GGA-PBEsol gives Cd2AsBr (space group P3m1, #156) (+0.5% biaxial strain in the (0001) plane) a lowest optical phonon frequency at Γ (imaginary shown as negative) of 32.17 cm-1.
SevenNet-l3i5 (machine-learned potential) gives ordered Ta$_{0.75}$Nb$_{0.25}$ (space group Fm$\bar{3}$m, #225) (remark: without LO-TO splitting) an ω$_{max}$(Γ) of 155 cm-1.
r²SCAN predicts that alpha-bismuth (remark: doubtful) has a density of electronic states g(E) within roughly 0.2 eV on either side of the Fermi level of 0.064 states/eV per atom.
HSEsol gives magnesium chloride (space group C2/m, #12) (in the CoCl$_{2}$ lattice) a theoretical bandgap of 6.85 eV. Experiment gives unstrained MgCl2 (R-3m) a band gap of 9.2 eV.
GGA-PBE gives NiPdGe$_{2}$ (space group Pmn2$_{1}$, #31) a mean atomic volume of 15.2 Å³/atom.
GGA-PBEsol gives Pt3CdO6 (space group Cmmm) (on the lattice of Pt3ZnO6) (remark: doubtful) a directional harmonic mean hole mass ⟨1/m$_{h}$*⟩⁻¹ of 0.798 m₀.
SevenNet-l3i5 (machine-learned potential) predicts that FeCsBr$_{4}$ (space group P4/mmm, #123) has a mean atomic volume of 34.5 Å³/atom. In experiments on FeCsBr4 (Pnma), the volume is 36.72 Å³/atom (299 K, diffraction).
PET-MAD-S 1.6 (machine-learned potential) predicts that Al$_{5}$GaP$_{6}$ (space group Cm, #8) (under biaxial strain of +3% in the (100) plane, other dimensions fixed) has a total energy per atom referenced to zero strain of 19.79 meV/atom and an average in-plane stress (σ$_{xx}$ + σ$_{yy}$)/2 (tensile > 0) of 4.831 GPa.
GGA-PBEsol gives MnFeCoNi (space group P4mm) (remark: without LO-TO splitting) an ω$_{max}$(Γ) of 293 cm-1.
GGA-PBE predicts that CaPbAl4Te8 (space group P422) has an electron band mass of 0.25 m₀.
r²SCAN gives antifluorite Mg2Ge (space group Fm-3m) a mass per unit volume of 3.143 g/cm3, a ⟨d$_{NN}$⟩ of 2.750 Å, a unit-cell edge length a of 6.352 Å and a mean distance between the germanium site and the 8 closest atoms of 2.750 Å. Measurements on it find a density of 3099 kg/m³ (antifluorite) and a = 6.38 Å (300 K).
GGA-PBE predicts that AlGaInP$_{3}$ (space group P3m1, #156) (remark: doubtful) has an orientationally averaged electronic relative permittivity ε$_{r}$,∞ of 10.07 and a long-wavelength index of refraction (isotropic average) of 3.174.